| Compound | Space group | Theory | Volume [Å³/atom] | expt. |
|---|---|---|---|---|
| monoclinic TiSn$_{2}$S$_{6}$ | C2/m, monoclinic | PET-OMat-S+D3(BJ) (machine-learned potential) | 21.3 | - |
| Zn4TeSSe2 | Cm | Stillinger-Weber (force field) | 23.6 | - |
| monoclinic CdZnTe$_{2}$ | Cm, monoclinic | bond-order (force field) | 30.5 | - |
| M'-yttrium orthotantalate | - | DFT (PBEsol) | 12.1 | volume 12.22 Å³/atom (diffraction) |
| monoclinic TiNb$_{5}$W$_{2}$C$_{4}$ | Pm, monoclinic | PET-OMat-S (machine-learned potential) | 13.7 | - |
| AlGa5P6 | P31m | DFT (PBE) | 20.9 | - |
| monoclinic WMoO$_{4}$ | Cm, monoclinic | CHGNet 0.3.0+D3(BJ) (machine-learned potential) | 12.5 | - |
| AgAl4 | C2/m | DFT (PBEsol) | 16.3 | - |